Computed values

[HSE06 hybrid DFT] M-type GdTaO4 (C2/c): magnetic moment = 1.17 μB per atom [measured: saturation moment per atom 1.147 μB (powder, saturating magnetisation at 2 K and 9 T)]
[r2SCAN meta-GGA] CsCoCrO4 (Pmmn): magnetic moment = 0.29 μB per atom
[GGA-PBEsol] Co3AgSn3 (Cm): magnetic moment = 0.14 μB per atom
[mBEEF] Rb3ErV2O8 (P-3m1) (remark: not the ground state): magnetic moment = 0.21 μB per atom
[DFT-LDA] NpMn2Ge2 (I4/mmm) (remark: not the ground state): magnetic moment = 1.39 μB per atom
[r2SCAN meta-GGA] Co3In2 (P4/mmm): magnetic moment = 0.75 μB per atom
[BEEF-vdW] Rh5Co (P-3m1), +1% biaxial strain in the (0001) plane: magnetic moment = 0.34 μB per atom
[r2SCAN meta-GGA] Co5AlCu (I4mm), +1.6% biaxial strain in the (001) plane: magnetic moment = 1.16 μB per atom
[r2SCAN meta-GGA] Co4CuIn (F-43m), spins tetrahedral: magnetic moment = 0.00 μB per atom
[HSEsol] uranium digermanide (Cmmm), +4.5% biaxial strain in the (100) plane: magnetic moment = 0.64 μB per atom [measured: unstrained UGe2 (orthorhombic, ferromagnetic, Cmmm): saturation moment per atom 0.4667 μB]
[r2SCAN meta-GGA] Gd2Pd6In (P-3m1): magnetic moment = 1.60 μB per atom
[GGA-PBEsol] LaCo4B (P6/mmm), spins ferromagnetic: magnetic moment = 0.56 μB per atom [measured: LaCo4B (CeCo4B type, P6/mmm): saturation moment per atom 0.533 μB]
[PBEsol+SOC] FeNi2Al4 (I4/mmm): magnetic moment = 0.14 μB per atom
[r2SCAN meta-GGA] Y2FeC2 (C2/m), spins alternating (100) planes: magnetic moment = 0.00 μB per atom
[HSE06 hybrid DFT] PbMn2Cl6 (P-31m), +2% uniaxial strain along [0001]: magnetic moment = 1.11 μB per atom
[TASK] CoPtBr6 (C2/m), spins ferromagnetic: magnetic moment = 0.38 μB per atom
[r2SCAN meta-GGA] CrTiNbN3 (P3m1), +2.25% biaxial strain in the (10-10) plane: magnetic moment = 0.42 μB per atom
[DFT-LDA] vanadium monoselenide (P6_3/mmc), +2.4% uniaxial strain along [1-100] (remark: not the ground state): magnetic moment = 1.21 μB per atom
[GGA-PBEsol] iron digermanide (I4/mcm), +3% uniaxial strain along [100], other dimensions held: magnetic moment = 0.38 μB per atom
[HSE06 hybrid DFT] SnZrVS6 (P3m1): magnetic moment = 0.11 μB per atom
[PBEsol+SOC] Ba2LaRuO6 (R-3): magnetic moment = 0.30 μB per atom
[r2SCAN meta-GGA] UCu2Si2 (P4/nmm), +1% biaxial strain in the (100) plane: magnetic moment = 0.50 μB per atom [measured: UCu2Si2 (I4/mmm): net moment 0.35 μB/atom (at 2 K, by magnetisation measurements, on a single crystal)]
[r2SCAN meta-GGA] Fe2SiGe (P2_1): magnetic moment = 0.59 μB per atom [measured: FeSi0.5Ge0.5 (alloy, P213): saturation moment per atom 0.1 μB (polycrystal, spontaneous moment)]
[GGA-PBEsol] CoZr4N5 (I4/m), spins alternating (001) planes: magnetic moment = 0.00 μB per atom
[r2SCAN meta-GGA] La3TiAl2O9 (P-3m1), +1.5% biaxial strain in the (11-20) plane: magnetic moment = 0.07 μB per atom
[HSE06 hybrid DFT] FeCuSb2O6 (R3), on the lattice of FeCuBi2O6: magnetic moment = 0.50 μB per atom
[MS-B86bl] Mn2CoS2O4 (Cm), +1.6% uniaxial strain along [010]: magnetic moment = 0.72 μB per atom
[MVS] CoPt2Zn (P4mm), on the lattice of CoNi2Zn: magnetic moment = 0.45 μB per atom
[revTPSS] V2CoNiSi2 (P-4m2) (remark: doubtful): magnetic moment = 0.13 μB per atom
[HSE06 hybrid DFT] PrVOSe2 (C2/m), -0.5% biaxial strain in the (001) plane: magnetic moment = 0.80 μB per atom
[r2SCAN meta-GGA] rock-salt uranium arsenide: magnetic moment = 1.39 μB per atom
[HSE06 hybrid DFT] Sr2MnZnO2SeS (P3m1): magnetic moment = 0.62 μB per atom